Computed values

Compound & Symmetry & System & Method & Remark & Result & measured \\
\hline
CaGdO$_2$(10$\bar{1}$7) surface & R$\bar{3}$m, rhombohedral & - & r²SCAN+rVV10 & - & surface energy per unit area 1.03 J m⁻² & - \\
Mn5Fe & C2/m & - & DFT-r2SCAN & - & net magnetic moment μ 0.00 μB per atom & - \\
La$_3$GaO$_6$ & Cmc2$_1$, orthorhombic & - & r²SCAN+rVV10 & - & shear elastic modulus 47 GPa; E 127 GPa & - \\
TlSbTe$_2$ (thallium antimony ditelluride) & R$\bar{3}$m, rhombohedral & - & r²SCANh & - & atomic volume 34.1 Å³/atom & volume = 32.93 Å³/atom (diffraction) \\
Ca$_5$Pt$_3$ & I4/mcm, tetragonal & - & r²SCAN+rVV10 & - & calculated band-gap energy 0.00 eV & - \\
CaAc$_3$ & P6$_3$/mmc, hexagonal & - & DFT-r2SCAN & - & mean formation energy of a set of vacancies 1.54 eV & - \\
La$_4$Ir$_2$Cl(0001) surface & R$\bar{3}$m, rhombohedral & - & RPBE & - & H adsorption energy (RPBE) -0.41 eV & - \\
Hf7N8 & P-1 & (11-1) surface & DFT-r2SCAN & - & WF 2.52 eV & - \\
skutterudite Sn$_3$Ir$_2$Se$_3$ & - & - & r²SCAN+rVV10 & - & net magnetic moment μ 0.00 μB per atom & - \\
BaAu$_4$Sn$_{12}$(310) surface & Im$\bar{3}$, cubic & - & DFT-r2SCAN & - & surface energy per unit area 0.68 J m⁻² & - \\
NdIr$_2$Zn$_9$ & I4$_1$/amd, tetragonal & - & DFT-r2SCAN & - & E$_f$ -0.34 eV atom⁻¹ & - \\
A-type lanthanum sesquioxide & - & - & DFT-r2SCAN & - & E$_f$ -3.68 eV atom⁻¹ & formation enthalpy = -428.7 kcal/mol (hexagonal, 298.15 K) \\
Sc$_3$BO$_6$ & Pnma, orthorhombic & ion: O, by: vacancy, directions: 3 & a search for hops corrected in HSE06 (with a learned potential, which alone relaxed some or all structures) & here with no correction for the supercell's size & O vacancy migration barrier for 3D diffusion (HSE06) 1.59 eV & - \\
Dy3S2Cl5 & Pnma & - & r²SCAN+rVV10 & - & shear elastic modulus 24 GPa; E 63 GPa & - \\
zircon (ZrSiO$_4$) & - & - & DFT-HSE06 & - & calculated min. direct gap 6.79 eV; calculated band-gap energy (incl. SOC) 6.49 eV & band gap = 7.1 eV (estimate from synchrotron-excited luminescence spectra) \\
Sc$_5$HfC$_4$(201) surface & C2/m, monoclinic & - & DFT-r2SCAN & - & surface energy per unit area 1.65 J m⁻² & - \\
HfTi2 & P6/mmm & - & DFT-r2SCAN & - & crystal density 7.93 g/cm³; energy above the lowest-energy combination of other phases -17 meV/atom; cohesive energy 5.26 eV atom⁻¹; electronic DOS g(E$_F$) 0.57 per eV per atom & - \\
Ga$_8$Al$_8$SbAs$_8$P$_7$ & P1, triclinic & - & r²SCANh & - & calculated band-gap energy 2.11 eV & - \\
FeNi$_7$(111) surface & Fm$\bar{3}$m, cubic & - & DFT-r2SCAN & on the FeNi3 side of (111), next to Fe and Ni & E$_{ads}$(dissociated CO$_2$, adjacent fragments, r2SCAN) -0.63 eV & - \\
YCuTe$_2$(100) surface & P2/m, monoclinic & - & the study of adsorption in HSE06 (starting from r²SCAN's structures) & - & energy of adsorption of CO from the Heyd–Scuseria–Ernzerhof (HSE06) functional -0.44 eV & - \\
SnGeO4 & P21/c & neutral O vacancy, O-rich & r²SCANh & - & defect formation enthalpy ΔH$_f$ 4.56 eV & - \\
Tl$_2$PbBe$_2$F$_8$ & R$\bar{3}$m, rhombohedral & - & r²SCAN+rVV10 & - & E$_f$ -2.87 eV atom⁻¹ & - \\
chalcopyrite lithium selenoindate & - & - & DFT-HSE06 & - & net magnetic moment μ 0.00 μB per atom & - \\
Bi$_2$TeS$_2$ & R3m, rhombohedral & - & DFT-HSE06 & - & calculated band-gap energy 1.00 eV & - \\